First-principles data

formula; space group; system; functional; remark; CBM effective mass [mₑ]; experiment
cubic lithium iodide; -; -; LDA; -; 0.57; -
B2 cesium bromide; -; at 4 GPa; PBEsol; -; 0.47; -
T2-Al2C2Mg; -; +0.8% biaxial strain in the (11-20) plane; SCAN; -; 0.36; -
zinc-blende boron phosphide; F-43m; at 2 GPa; PBEsol; -; 0.31; BP (zincblende, F-43m) at ambient pressure: electron mass 0.67 m_e (300 K)
zinc-blende cadmium selenide; -; -1% biaxial strain in the (001) plane; PBE; -; 0.06; CdSe (F-43m): electron mass 0.119 m_e (film, doped, 10.5 nm, 4.2 K, cyclotron resonance)
ceria (cerium dioxide); Fm-3m; +2% uniaxial strain along [111]; WC; doubtful; 3.30; -
2H-tin(IV) sulfide; P-3m1; +1% biaxial strain in the (0001) plane; PBE+D3; -; 0.43; -
AlB2N2P; I-4m2; +2.4% biaxial strain in the (001) plane, other dimensions held; r²SCAN; -; 0.37; -
AlBP2; P3m1; -; PBEsol; doubtful: the gap is so narrow that the bands may be inverted; 0.28; -
AsKMg; P4/nmm; -; LDA; -; 0.14; -
AlGaP2; P-4m2; -; LDA; doubtful; 0.39; -
zinc-blende CdS; F-43m; -0.75% biaxial strain in the (111) plane; PBEsol; -; 0.11; unstrained CdS (hexagonal, P63mc): electron mass 0.21 m_e
zinc-blende BeSe; F-43m; -1.5% biaxial strain in the (001) plane; rSCAN; -; 0.35; -
N2NaNb; R-3m; -; r²SCAN; -; 0.63; -
GaAl2N3; I4/mmm; +3% uniaxial strain along [100], other dimensions held; rev-vdW-DF2; doubtful; 0.35; -
ScInN2; P-4m2; -; PBE; -; 0.28; -
rorisite (CaClF); P4/nmm; +3% biaxial strain in the (001) plane; r²SCAN; -; 0.66; -
rock-salt RbCl; Fm-3m; -; PBE; -; 0.44; electron mass 1 m_e (polaron mass, low magnetic field, approximate, cyclotron resonance)
GaN2Y; P3m1; -; LDA; -; 0.15; -
F3INa4; Pm-3m; -; LDA; -; 0.43; -
NaCl-type sodium bromide; -; -; PBEsol; -; 0.31; -
Mg2SiO4; Fd-3m; -; RPBE; -; 0.37; -
cristobalite-type boron phosphate; -; +1% biaxial strain in the (001) plane; LDA; -; 0.67; -
ReO3-type scandium trifluoride; -; -; PBE; doubtful; 1.67; -
BGaP2; P-4m2; -; LDA; -; 0.25; -
AlGaSb2; P-4m2; +2.4% biaxial strain in the (001) plane, other dimensions held; rSCAN; doubtful; 0.04; -
LuBSe3; R-3c; -; PBEsol; doubtful; 0.55; -
BeZnS2; P3m1; +1% uniaxial strain along [0001]; rSCAN; -; 0.48; -
magnesium germanium nitride; P3m1; -3% biaxial strain in the (0001) plane; PBEsol; -; 0.17; -
HgMgS2; P-4m2; -1% uniaxial strain along [001]; RPBE+SOC; -; 0.17; -
zinc-blende boron nitride; -; -0.5% biaxial strain in the (111) plane; PW91; -; 0.39; -
NaTlO2; R-3m; at 3 GPa; PBEsol; -; 0.23; -